compound  space group  case  functional  remark  computed band gap [eV]  measured
monoclinic La4NiPt3Sn2  Cm, no. 8  -  PBEsol  -  0.0  -
monoclinic SeOI2  P21/m, no. 11  on the lattice of SOI2  r2SCAN+D3(BJ)  -  1.6  -
HfS2  R-3m  -  TPSS  -  1.1  HfS2 (1T, CdI2-type, P-3m1): band gap 1.99 eV (300 K, optical absorption)
tetragonal Sc5Pt4Sn  P4/mmm, no. 123  +2.4% uniaxial strain along [100]  HSE06  -  0.0  -
monoclinic Ni8As2P  C2/m, no. 12  -  MS-PBEl  -  0.0  -
TmAgTe2  R-3m  -  PBEsol  -  0.0  -
Ti5Pb4  I4/mmm  on the lattice of Ti5In4  r2SCAN  -  0.0  -
Z-phase NbCrN  -  -0.8% biaxial strain in the (100) plane  HSE06  -  0.0  -
tetragonal lanthanum copper oxyselenide (LaCuOSe)  P4/nmm, no. 129  -  r2SCAN  -  1.8  band gap 2.82 eV (tetragonal, direct)
ordered GaTe0.25Se0.25S0.5  -  2D form  MS2  -  1.8  -
tetragonal NaCu2AsSe4  P-42m, no. 111  on the lattice of AgCu2AsSe4  HSE06  -  0.0  -
triclinic C7H6ClNO4S  P-1, no. 2  -1% uniaxial strain along [001]  GAM  doubtful: the cell may not be fully relaxed  2.6  -
triclinic HgGaBr4  P-1, no. 2  +1.5% biaxial strain in the (001) plane  HSE06+D3  -  3.5  -
tetragonal AgCu3Zn4  P4/mmm, no. 123  +0.75% uniaxial strain along [001]  LDA  -  0.0  -
Bi2Se2Te  R3m  +2% biaxial strain in the (0001) plane  rev-vdW-DF2  -  0.2  unstrained Bi2Se2Te (alloy, R-3m): band gap 0.25 eV (ARPES at 10-80 K)
monoclinic AlSbSe4  P2/m, no. 10  -  optB88-vdW  -  0.0  -
Ti3SiO  Cmcm  -  HSE06  -  0.0  -
half-Heusler TiPtGe  -  -1.2% biaxial strain in the (110) plane  r2SCAN  -  1.0  -
zinc-blende beryllium monosulfide  F-43m, no. 216  -  vdW-DF3-opt2  -  3.1  band gap 5.5 eV
gittinsite (CaZrSi2O7)  -  -  HSE06  -  6.6  -
orthorhombic ordered Cd0.25Zn0.75Se0.75Te0.25  Imm2, no. 44  -  DD-RSH-CAM  -  1.6  -
hexagonal aluminium diboride (AlB2)  P6/mmm, no. 191  -1% uniaxial strain along [1-100]  r2SCAN  -  0.0  -
SnZn5Te6  P3m1  -  HSE06@PBE  -  1.0  -
TiWNiSi3  Amm2  -  PBEsol  -  0.0  -
CoPSe  P213  -  HSE06  -  1.7  -
tetragonal ordered Ga0.6Al0.4P0.4Sb0.6  I-4m2, no. 119  -  HSE06  -  0.9  -
cubic Cr3Mo5  Im-3m, no. 229  -  PBEsol  -  0.0  -
trigonal Rb3Cs3Cd6AsP5  P31m, no. 157  -  rev-vdW-DF2  doubtful: the gap is so narrow that the bands may be crossed or inverted  0.1  -
Ti4AlC2Se  P-6m2  -  WC  -  0.0  -
monoclinic Y3Sc2SiTe5  C2/m, no. 12  -  HSE06  -  0.0  -
orthorhombic indium orthotantalate (InTaO4)  Pnc2, no. 30  -  HSE06  -  5.1  -
In4CuO7  C2/m  at 8 GPa  HSE06  -  0.0  -